Calculated properties

costibite cobalt antimony sulfide was studied in PBE, where its mean atomic volume equals 17.6 Å3/atom. In experiments on it, the volume is 17.15 Å³/atom (diffraction). Within PBEsol, the Ag-Al compound Ag₃Al₄ (C2/m) is found to have a mean atomic volume of 16.2 Å3/atom. Within PET-OMat-S (machine-learned potential), beta-Sn-type indium(III) antimonide is found to have a mean atomic volume of 28.3 Å3/atom. In the lab, InSb (F-43m) shows a volume of 33.85 Å³/atom (diffraction). Cs3RbBr2I2 (R-3m) was studied in SevenNet-0+D3(BJ) (machine-learned potential) (remark: doubtful: it relaxed to a cell whose proportions differ from the given one's by over 8%), where its mean atomic volume equals 49.6 Å3/atom. Within PW91, HgO₈S₂Zn (Pm) is found to have a mean atomic volume of 12.2 Å3/atom. Within rev-vdW-DF2, Ge₃N₈Si₃ (P6̄) is found to have a mean atomic volume of 11.6 Å3/atom. Within GFN1-xTB (tight binding), SnSi₃ (tin silicide) (I4̄2d) is found to have a mean atomic volume of 17.5 Å3/atom. Cd₂Hg₅Mg₃S₈SeTe (Pm) was studied in MACE-MPA-0 (machine-learned potential), where its mean atomic volume equals 27.2 Å3/atom. Within PBE, cubic zinc telluride is found to have a mean atomic volume of 29.5 Å3/atom. Measurements on it find a volume of 28.08 Å³/atom (diffraction). Mg4AsBr5 (P-62m) was studied in PET-OMAD-S+D3(BJ) (machine-learned potential), where its mean atomic volume equals 27.4 Å3/atom. Al₃In₃S₂Se₄ (Cm) was studied in SevenNet-l3i5+D3(BJ) (machine-learned potential), where its mean atomic volume equals 26.0 Å3/atom. Within r²SCAN, the Hf-V-Zn compound HfVZn₆ (P4/mmm) is found to have a mean atomic volume of 14.7 Å3/atom.